LiMoO2(PO4) (Pbcn): theory against experiment

Volume. Calculations give 13.33 Å³/atom with DFT-r2SCAN. Experiment gives 13.12 Å³/atom (293 K, diffraction).